{"formula": "ReB2-type RuB2", "sg": "P63/mmc", "case": "+2% uniaxial strain along [0001]", "xc": "DFT-HSE06", "theoretical band gap Eg [eV]": 0.0, "observed": "unstrained RuB2 (Pmmn): band gap 0 eV (a metal, no gap)"}
{"formula": "Pd2InMg", "sg": "Fm-3m", "xc": "DFT-PBEsol", "volume [Å^3/atom]": 16}
{"formula": "CGe2Si2", "sg": "R3m", "xc": "DFT-r2SCAN", "volume [Å^3/atom]": 17}
{"formula": "B2PAs", "sg": "P-4m2", "case": "-1.5% biaxial strain in the (100) plane", "xc": "PET-OMat-S (machine-learned potential)", "lowest zone-center optical phonon frequency (negative if imaginary) [cm^-1]": 253.0}
{"formula": "NaIr2", "sg": "Fd-3m", "xc": "DFT-HSE06", "heat of formation [eV atom⁻¹]": 0.4}
{"formula": "ZrCo4Sn", "sg": "F-43m", "xc": "DFT-r2SCAN", "heat of formation [eV atom⁻¹]": -0.2}
{"formula": "TiW", "sg": "P4/nmm", "xc": "DFT (LDA)", "theoretical band gap Eg [eV]": 0.0}
{"formula": "CdZn3S4", "sg": "P-4m2", "xc": "Stillinger-Weber (force field)", "volume [Å^3/atom]": 21}